When La<sub>3</sub>Cu<sub>28</sub>GeO<sub>48</sub> (Cm) is calculated with r2SCAN+U, the volume is 9.7 Å³/atom.

Experiment gives Gd2C (R-3m) a saturation moment per atom of 5.2 μB (anti-CdCl2-type layered rhombohedral, single crystal, 2 K, vibrating sample magnetometry). When Gd2C (R-3m) is calculated with optB86b-vdW, the net moment is 5.07 μB/atom.

When K<sub>2</sub>Ga<sub>4</sub>O<sub>7</sub> (P-31m) is calculated with r2SCAN meta-GGA, the net moment is 0.00 μB/atom.

When MnCo<sub>5</sub>Ga<sub>2</sub>(001) (I4/mmm) is calculated with r2SCAN meta-GGA, the work function is 4.53 eV.